Simulation summary

Task: estimate the r2SCAN result for NbN (space group Fm-3m).
Answer: net magnetization 0.00 Bohr magnetons per atom

Task: estimate the an optimally tuned hybrid with spin-orbit coupling result for CaAl2Si2-type BaCd2As2 (space group P-3m1, #164).
Answer: calculated band gap 0.87 eV
As measured, it has a band gap of 0.73 eV (powder, photoluminescence).

Q: What does r2SCAN give for Ni2Si (space group Pnma, #62)?
A: The modulus of rigidity (G) is 72 GPa and the Young's modulus is 194 GPa.
In experiments on it, the Young's modulus is 160.88 GPa.

Task: estimate the r2SCAN result for paradamite (Zn2(AsO4)(OH)).
Answer: net magnetization 0.00 Bohr magnetons per atom